Computed values

trigonal CoAg₂Al (P3m1, no. 156), at p = 10 GPa by PBEsol → lattice constant a 2.742 angstrom, c-axis length 8.382 angstrom, density 9.179 g/cm³, average nearest-neighbor distance 2.511 angstrom, minimum first-shell coordination distance d_min of Co 2.359 angstrom, longest Co–neighbour distance in the first coordination sphere 2.742 angstrom
orthorhombic CoNi₂Cu₃ (Pmmm, no. 47), under uniaxial strain of -1% in the [010] direction by PBE → lattice constant a 2.539 angstrom, b 3.498 angstrom, c-axis length 7.690 angstrom, density 8.922 g/cm³, average nearest-neighbor distance 2.495 angstrom, minimum first-shell coordination distance d_min of Cu 2.527 angstrom
hexagonal MoReS₄ (P6̄m2, no. 187) by rev-vdW-DF2 → lattice constant a 3.164 angstrom, c-axis length 12.18 angstrom, density 6.455 g/cm³, average nearest-neighbor distance 2.409 angstrom
double perovskite LiLa₂RuO₆, -2.25% equibiaxial strain in (010) by PBE → lattice constant a 5.438 angstrom, b 5.962 angstrom, c-axis length 9.408 angstrom, density 6.417 g/cm³, average nearest-neighbor distance 2.061 angstrom, minimum first-shell coordination distance d_min of Ru 1.957 angstrom; vs observed: LiLa2RuO6 (P21/c): a = 5.556, b = 5.598 Å (powder, 300 K, neutron diffraction, on the paper's own axes)
monoclinic WMo₃S₅Se₃ (Cm, no. 8), +0.8% equibiaxial strain in (100) by PBE+D3(BJ) → lattice constant a 25.25 angstrom, b 3.224 angstrom, c-axis length 5.580 angstrom, density 6.515 g/cm³, average nearest-neighbor distance 2.437 angstrom, minimum first-shell coordination distance d_min of W 2.403 angstrom
SnSSe (P3m1) by PBE+D3(BJ) → lattice constant a 3.746 angstrom, c-axis length 11.83 angstrom, density 5.305 g/cm³, average nearest-neighbor distance 2.653 angstrom
orthorhombic Pb₅Hf₄ZrO₁₅ (Cmm2, no. 35), +2% equibiaxial strain in (001) by PBE → lattice constant a 6.001 angstrom, b 30.00 angstrom, c-axis length 4.170 angstrom, density 9.204 g/cm³, average nearest-neighbor distance 2.157 angstrom, minimum first-shell coordination distance d_min of Zr 1.986 angstrom
SnPb5Si2 (P3m1) by PBE → lattice constant a 4.657 angstrom, c-axis length 15.50 angstrom, density 6.905 g/cm³, average nearest-neighbor distance 2.756 angstrom, minimum first-shell coordination distance d_min of Pb 2.809 angstrom, longest Pb–neighbour distance in the first coordination sphere 3.082 angstrom